DFT results

Crystal	Symmetry	observed	Theory	Result
lithium nitride	No. 160	Li3N (P6/mmm): volume = 11.36 Å³/atom (diffraction)	r2SCAN	cell volume per atom 8 Å³ per atom
L10 NiPd	No. 123	-	PBE	maximum local moment m_max 0.83 Bohr magnetons; μ0M 0.48 T; magnitude of the spin polarisation P at the Fermi energy 80 %; magnetic energy difference ΔE = E_other − EFM (lowest-energy other order) 58 meV per magnetic atom
Ag2NbO6Ru	No. 146	-	r2SCAN	net spin moment 0.0 μ_B/atom
zinc diarsenide	No. 98	-	AFQMC on cohesion (against r2SCAN+rVV10)	AFQMC correction to the cohesive energy -0.23 eV atom⁻¹
MoSi	No. 198	-	r2SCAN	enthalpy of formation -0.3 eV atom⁻¹
cubic yttrium hydride oxide	No. 216	-	r2SCAN	bulk elastic modulus 133 GPa
Co2N4Sr3	No. 139	-	r2SCAN	maximum local moment m_max 0.98 Bohr magnetons; μ0M 0.00 T; magnetic energy difference ΔE = E_other − EFM (lowest-energy other order) -20 meV per magnetic atom
beta-OsP4	P-1	-	r2SCAN+rVV10	enthalpy of formation -0.5 eV atom⁻¹
lithium aluminum hydride	No. 14	-	r2SCAN	average H2 desorption energy for complete release 0.49 eV per molecule; relative mass loss Δm/m0 on full H2 removal 10.62 %
PtRh2	No. 12	-	PBEsol	ρ_calc 15.84 g cm⁻³; D(EF) 1.52 per eV per atom
Br3KV	No. 14	-	r2SCAN	maximum local moment m_max 2.51 Bohr magnetons; μ0M 0.00 T; magnetic energy difference ΔE = E_other − EFM (lowest-energy other order) -96 meV per magnetic atom
LiOH·H2O	No. 12	formation enthalpy = -188.77 kcal/mol for LiOH(H2O) (single crystal, 298 K)	HSE06+D3	enthalpy of formation -1.4 eV atom⁻¹